Simulation summary

Formula & Space group & Case & Method & Theoretical smallest direct gap [eV] & observed \\
\hline
RbNaLi2O2 & Pmn2_1 & under uniaxial strain of +2.4% in the [001] direction, other dimensions fixed & PBE+D3(BJ) & 1.645 & - \\
NaBiS2 & R-3m & - & DFT-PBEsol & 1.544 & NaBiS2 (alloy, Fm-3m): band gap 1.4 eV (nanostructure, optical absorption) \\
MgP2SnS6 & - & sheet & DFT-PBEsol & 2.316 & - \\
Al2AsPO8 & I-4 & +1.2% biaxial strain in the (001) plane & HSE06@PBE & 6.638 & - \\
In2GaAlO6 & R3 & - & PBE0@PBE & 4.647 & - \\
Cd4GeSiO8 & I-4 & on the lattice of Zn4GeSiO8 & hybrid DFT (HSE06) & 2.935 & - \\
LuAlO3 & R32 & on the lattice of ScAlO3 & HSEsol & 6.656 & - \\
CdZnS2 & P-4m2 & - & hybrid DFT (HSE06) & 2.787 & - \\
alpha-ScHO2 & - & - & PBE0 & 7.356 & - \\
ScGaAlN3 & I4mm & - & GW (G0W0 from PBE) & 1.960 & - \\
Zr2PbSiO8 & I-4m2 & uniaxially strained by +0.8% along [001] & PBE0@PBE & 4.663 & - \\
InB7N8 & Amm2 & at 4 GPa & PBE0@PBE & 3.165 & - \\
MoO3-II & P2_1/m & - & r²SCAN+rVV10 & 3.204 & MoO3 (orthorhombic alpha-MoO3, Pnma): smallest direct gap 3.2 eV (nanostructure, diffuse reflectance spectroscopy) \\
SrSe & Fm-3m & using the CaSe cell parameters & GW (G0W0 from PBE) & 3.600 & unstrained SrSe (phase not stated): smallest direct gap 4.47 eV (2 K, at X) \\
K3TaO8 & I-42m & biaxially strained by +1.5% in the (001) plane, cell otherwise fixed & WC & 3.293 & - \\
HfZr3O8 & P-4m2 & +1.6% uniaxial strain along [110] & GLLB-SC & 7.181 & - \\